## CaIn [Pm-3m]
r2SCAN+rVV10 results
shear modulus G: 23 GPa
tensile modulus: 58 GPa

## ordered Sc<sub>1.5</sub>In<sub>0.5</sub>N [P6<sub>3</sub>/mmc]
DFT-r2SCAN results
ΔH<sub>f</sub>: -1.64 eV per atom

## TiTaN<sub>2</sub> [R-3m]
DFT-r2SCAN results
ΔH<sub>f</sub>: -1.49 eV per atom

## Ba2In2O5 [Ima2]
r2SCANh results
calculated smallest valence-to-conduction band separation at the same k-point: 2.13 eV
mass per unit volume: 6.38 g/cc
E<sub>hull</sub> (compound itself excluded from the hull): 0 meV/atom
experimental value: optical gap 2.94 eV (at an unstated temperature, by diffuse reflectance spectroscopy, on a polycrystal)

## Ho3VO6 [R-3]
DFT-HSE06 results
remark: 4f levels left out
calculated smallest valence-to-conduction band separation at the same k-point: 3.06 eV

## ZnMoO<sub>2</sub> [C2/m], carriers: both
DFT-HSE06 results
remark: without spin-orbit coupling
HSE06 electron effective mass along the lightest direction: 0.36 mₑ
HSE06 electron effective mass along the heaviest direction: 0.51 mₑ
assured electron density-of-states effective mass (HSE06): 0.42 mₑ
electron Fermi-surface complexity factor calculated with the HSE06 hybrid functional: 1
assured n-type complexity factor calculated with the HSE06 hybrid functional: 1
minimum same-k energy spacing from the lowest conduction band to the next near the conduction band minimum in HSE06: 1.83 eV

## TiV<sub>2</sub>C [Cmcm]
phonons alone in r2SCAN, at 300 K results
conduction-electron mean free path at room temperature calculated with r2SCAN plus any correction for spin-orbit interaction: 3.3 nm
intrinsic (phonon-limited) resistivity ρ at room temperature: 47.23 μΩ·cm

## Hf<sub>3</sub>B<sub>4</sub> [Immm]
r2SCAN, from the Fermi surface results
⟨ħω_p⟩: 4.36 eV

## Ba2SbBr [R-3m], temperature: 300, mass of: Ba, mass: 87.6
Boltzmann equation in r2SCAN+rVV10, with Ba's mass set to 87.6 results
share of κ<sub>lat</sub> due to interband phonon tunnelling at room temperature (r2SCAN, Boltzmann equation, mass substitution on one element): 5.13 %
Γ<sub>4ph</sub>/Γ<sub>total</sub> of heat-carrying phonons at room temperature (r2SCAN, BTE, mass of one element changed): 16.4 %
phonon MFP at 50% κ<sub>L</sub> accumulation at room temperature from the r2SCAN BTE with the atomic mass of one element modified: 14.9 nm
a-axis lattice thermal conductivity κ<sub>lat</sub> at room temperature with mass substitution on one element (r2SCAN, phonon BTE): 1.71 W/mK
κ<sub>l</sub>,b (300 K, BTE, r2SCAN, mass substitution on one element): 1.71 W/mK
c-axis lattice thermal conductivity at room temperature from the Boltzmann transport equation in r2SCAN with the atomic mass of one element altered: 1.07 W/mK

## HfMoSb<sub>4</sub> [Cm], temperature: 300, mass of: Hf, mass: 96.0
Boltzmann equation in r2SCAN, with Hf's mass set to 96 results
remark: without scattering by electrons
directionally averaged κ<sub>L</sub> at room temperature from the r2SCAN phonon BTE with one element's mass altered: 7.45 W/mK
lattice thermal conductivity along the most conductive direction at room temperature (BTE, r2SCAN, atomic mass of one element changed): 7.98 W/mK
r2SCAN BTE phonon thermal conductivity κ<sub>ph</sub> in the direction of poorest heat conduction at room temperature, with one element assigned a different mass: 7.02 W/mK
ratio of maximum to minimum directional lattice thermal conductivity at room temperature from the Boltzmann transport equation with r2SCAN and an altered atomic mass for one element: 1.14
mean phonon thermal conductivity of the isotopically pure crystal at room temperature from the Boltzmann transport equation in r2SCAN, with the mass of one element altered: 7.53 W/mK
a-axis lattice thermal conductivity κ<sub>lat</sub> at room temperature with mass substitution on one element (r2SCAN, phonon BTE): 7.93 W/mK

## RhTe<sub>2</sub> [Pa-3], (201) surface
DFT-r2SCAN results
surface energy: 0.56 J/m²

## Pm<sub>6</sub>HgS<sub>4</sub> [Cmcm]
r2SCAN+rVV10 results
ΔH<sub>f</sub>: -1.86 eV per atom